First-principles data

PET-OMat-S (machine-learned potential) predicts that cubic LiYAuTl [F-43m] (remark: without LO-TO splitting) has a highest-frequency Γ mode without LO–TO splitting of 291 1/cm. GGA-PBEsol predicts that orthorhombic HfIrCu [Cmcm] (-2.25% (010) biaxial strain) (remark: without LO-TO splitting) has a highest-frequency Γ mode without LO–TO splitting of 269 1/cm. MACE-MPA-0 (machine-learned potential) predicts that tetragonal AgAlSnTe4 [I-4] (remark: without LO-TO splitting) has a highest-frequency Γ mode without LO–TO splitting of 281 1/cm. PET-MAD-S 1.6 (machine-learned potential) gives trigonal In2AlP2Sb [P-3m1] (remark: without LO-TO splitting) a highest-frequency Γ mode without LO–TO splitting of 272 1/cm. GGA-PBEsol gives orthorhombic Nb2Sn [Cmmm] (lattice parameters set to Hf2Sn values) (remark: without LO-TO splitting) a highest-frequency Γ mode without LO–TO splitting of 191 1/cm. r2SCAN meta-GGA predicts that Zr8AgAuIn2 [C2/m] (+2% biaxial strain in the (001) plane) (remark: without LO-TO splitting) has a highest-frequency Γ mode without LO–TO splitting of 209 1/cm. GGA-PBEsol gives hexagonal SiO2 (silicon dioxide) [P6322] (+2.4% [0001] uniaxial strain, lateral dimensions fixed) (remark: without LO-TO splitting) a highest-frequency Γ mode without LO–TO splitting of 1180 1/cm. Experiment gives unstrained SiO2 (P42/mnm) a highest zone-centre phonon of 966.2 cm⁻¹ (Raman). GGA-PBEsol predicts that rhombohedral K2TlAsCl6 [R3] (remark: without LO-TO splitting) has a highest-frequency Γ mode without LO–TO splitting of 255 1/cm.